crystal	symmetry	system	method	volume per atom [Å³/atom]	expt.
Cu6Hg2Zn3S9	I-4m2	-	r²SCAN	19	-
DyCu2Si2	I4/mmm	-	r²SCAN	15	-
LiPbP3O9	P-1	-	r²SCAN	13	volume 12.63 Å³/atom (diffraction)
YPd5Al2	I4/mmm	-	r²SCAN	16	-
Li2SiO3	Cmc21	-	GGA-PBEsol	10	volume 9.83 Å³/atom (298 K, diffraction)
Ti3Nb3Ni4Si6	Cm	no spin	r²SCAN	14	-
K4Ti2(PO4)F9	P21/c	-	r²SCAN	15	volume 15.61 Å³/atom (298 K, diffraction)
Li2BaSnS4	I-42m	-	r2SCAN+rVV10	24	-